Simulation summary

Within GGA-PBEsol, FePt₂Ni (No. 47) is found to have a density of states N(E) averaged over approximately EF ± 0.2 eV of 1.060 states/eV per atom, a mean magnitude of the group velocity on the Fermi surface of 3.015 10⁵ m/s, a spin polarisation in the vicinity of the Fermi level of -49.15 % and a largest single-site spin moment (m_max) of 3.106 μB. Mg₃GaAs (No. 221) was studied in GGA-PBE, where its density of states N(E) averaged over approximately EF ± 0.2 eV equals 0.601 states/eV per atom, its Voigt–Reuss–Hill shear modulus equals 13.12 GPa, its Hill Young's modulus EH equals 34.82 GPa, its single-crystal elastic constant C11 equals 71.72 GPa, its single-crystal elastic constant C12 equals 14.31 GPa and its single-crystal elastic constant C44 equals 7.29 GPa. TaMoIrAg (Pmm2) was studied in GGA-PBE, where its density of states N(E) averaged over approximately EF ± 0.2 eV equals 0.742 states/eV per atom and its mean magnitude of the group velocity on the Fermi surface equals 3.618 10⁵ m/s. Within AM05, Ti2HgN2 (P4mm) is found to have a density of states N(E) averaged over approximately EF ± 0.2 eV of 0.422 states/eV per atom. monoclinic WP₂ (shear strain of +4.5% between the [010] and [001] directions) was studied in r²SCAN, where its density of states N(E) averaged over approximately EF ± 0.2 eV equals 0.248 states/eV per atom, its elastic strain energy equals 7.456 meV/atom and its shear stress equals 3.498 GPa. Pt₂SSeTe₂ (No. 156) was studied in rev-vdW-DF2, where its density of states N(E) averaged over approximately EF ± 0.2 eV equals 0.304 states/eV per atom. A15 V₃Sb was studied in r²SCAN, where its density of states N(E) averaged over approximately EF ± 0.2 eV equals 0.525 states/eV per atom. TaWMoP3 (P3m1) was studied in revPBE (remark: doubtful: the k-mesh, or the interpolation on it, may be too coarse), where its density of states N(E) averaged over approximately EF ± 0.2 eV equals 0.436 states/eV per atom. BiTaS2Se2 (P3m1) (at 4.5 GPa) was studied in AM05, where its density of states N(E) averaged over approximately EF ± 0.2 eV equals 0.664 states/eV per atom. MgCNi3 (Pm-3m) (-2.4% biaxial strain in the (001) plane) was studied in DFT-LDA, where its density of states N(E) averaged over approximately EF ± 0.2 eV equals 0.799 states/eV per atom, its elastic strain energy equals 17.61 meV/atom and its half-trace of the in-plane stress tensor (compression negative) equals -11.76 GPa. fcc Ir (No. 225) was studied in GGA-PBE, where its density of states N(E) averaged over approximately EF ± 0.2 eV equals 0.962 states/eV per atom, its mean magnitude of the group velocity on the Fermi surface equals 7.589 10⁵ m/s, its Voigt–Reuss–Hill shear modulus equals 223.7 GPa, its Hill Young's modulus EH equals 552.8 GPa, its single-crystal elastic constant C11 equals 588.2 GPa and its single-crystal elastic constant C12 equals 229.0 GPa. As measured, Ir (Fm-3m) has a shear modulus of 209.86 GPa, a Young's modulus of 520 GPa (fcc), a C11 of 600 GPa (fcc, 298 K, adiabatic) and a C12 of 242 GPa (single crystal, 300 K). Within GGA-PBEsol, Mn₆IrNiN₂ (No. 123) is found to have a density of states N(E) averaged over approximately EF ± 0.2 eV of 1.227 states/eV per atom.